AlB2N3 (P63mc), -0.5% biaxial strain in the (0001) plane by PET-MAD-S 1.6 (machine-learned potential) → E(ε) − E(0) 0.841 meV per atom, avg. in-plane stress (+ = tension) -3.674 GPa
cadmium mercury telluride (CdHgTe<sub>2</sub>) (No. 156), -2% uniaxial strain parallel to [11-20] by PBEsol+D3 (remark: without LO-TO splitting) → highest-frequency Γ mode without LO–TO splitting 164 cm⁻¹
hafnium zirconium oxide (HfZrO<sub>4</sub>) (No. 115), (100) biaxial strain, ε = +3% by HSE → calculated E<sub>g</sub> (direct) 5.920 eV
Au3CuIn4 (P2/m) by PET-MAD-S 1.6 (machine-learned potential) (remark: doubtful: it relaxed to a cell whose proportions differ from the given one's by over 8%) → minimum optical phonon frequency ω<sub>min</sub> at the Γ point (imaginary modes negative) 35.75 cm⁻¹
cadmium zinc oxide (CdZnO<sub>2</sub>) (No. 115), (001) biaxial strain, ε = -1.2% by GGA-PBEsol → strain along the (001) plane normal 1.837 %
indium aluminum nitride (In<sub>2</sub>AlN<sub>3</sub>) (No. 119) by GGA-PBE → volume per atom 14 Å3/atom
rocksalt CsCl (No. 225), under an applied pressure of 1 GPa by r²SCAN → calculated E<sub>g</sub> (direct) 5.686 eV; vs experimental value: CsCl (CsCl type, Pm-3m) at ambient pressure: band gap 8.3 eV (mostly low-temperature values)
magnesium zinc oxide (MgZnO<sub>2</sub>) (No. 59), (010) biaxial strain, ε<sub>∥</sub> = +2%, ε<sub>⊥</sub> = 0 by GGA-PBEsol → mean NN distance 2.121 angstrom, shortest bond length from Zn to its first coordination sphere 2.120 angstrom, maximum distance from Zn to its first-shell neighbors 2.189 angstrom
double perovskite WMgBa<sub>2</sub>O<sub>6</sub>, -1.5% uniaxial strain parallel to [001] by GGA-PBE → volume per atom 14 Å3/atom; vs experimental value: unstrained WMgBa2O6 (Fm-3m): volume 13.32 Å³/atom (diffraction)
NbW2Mo3 (C2/m), +0.8% biaxial strain in the (001) plane by DFT-LDA → DOS within ~0.2 eV of E<sub>F</sub> 0.488 states/eV per atom, E(ε) − E(0) 2.744 meV per atom, avg. in-plane stress (+ = tension) 4.000 GPa
Ge<sub>2</sub>Ti<sub>2</sub>Te<sub>5</sub> (No. 164) by DFT-LDA → DOS within ~0.2 eV of E<sub>F</sub> 0.712 states/eV per atom
lead vanadium rhenium oxide (Pb<sub>2</sub>VReO<sub>6</sub>) (No. 12) by PBE+U → unit-cell edge length a 9.824 angstrom, cell length b 5.700 angstrom, unit-cell edge length c 5.752 angstrom, conventional-cell β 125.5 degrees